Simulation summary

Crystal & Space group & System & Method & Result & expt. \\
\hline
Ca2Pd8As & P4/mmm, No. 123 & - & r²SCAN & magnetic moment per atom 0.0 μB/atom & - \\
Tb2Mg3Ni3 & Cm, No. 8 & - & r²SCAN & atomic volume 19 Å^3/atom & - \\
BeWN2 & P63mc & (10-10) surface & r²SCAN & surface formation energy 2.5 J/m^2 & - \\
CaSn(BO3)2 & R-3, No. 148 & - & HSE & calculated band gap 6.0 eV & - \\
575 °C-grown Ge with 10^18.1/cm³ B doping & - & - & r2SCAN & common logarithm of the number of holes per cubic centimeter 18.33; acceptor binding energy 0.00697 eV; solid solubility as log10(atoms/cm³) 17.35; solute supersaturation Δμ 0.128 eV & - \\
Ti2Rh & I4/mmm, No. 139 & - & GGA-PBE & atomic volume 15 Å^3/atom & - \\
KCu4Te3 & P4/mmm, No. 123 & - & r2SCAN+rVV10 & enthalpy of formation -0.3 eV atom⁻¹ & - \\
TaSbO4 & C2/c, No. 15 & - & HSE & calculated minimum direct energy gap 3.54 eV & TaSbO4 (Pna21): band gap 3.7 eV (powder, diffuse reflectance) \\
PbCu2SiS4 & Pc, No. 7 & non-spin-polarized & r2SCAN+rVV10 & ρ 5.05 g/cc; cohesive energy 4.07 eV atom⁻¹ & PbCu2SiS4 (α, trigonal): density 5.0664 g/cm³ (calculated from X-ray cell) \\
K2BaO2 & P-3m1, No. 164 & - & r2SCAN+rVV10 & magnetic moment per atom 0.0 μB/atom & - \\
HoNiC2 & Amm2 & - & r²SCAN & enthalpy of formation -0.5 eV atom⁻¹ & - \\
RbPb2Cl5 & I4/mcm, No. 140 & - & r2SCAN+rVV10 & atomic volume 28 Å^3/atom & - \\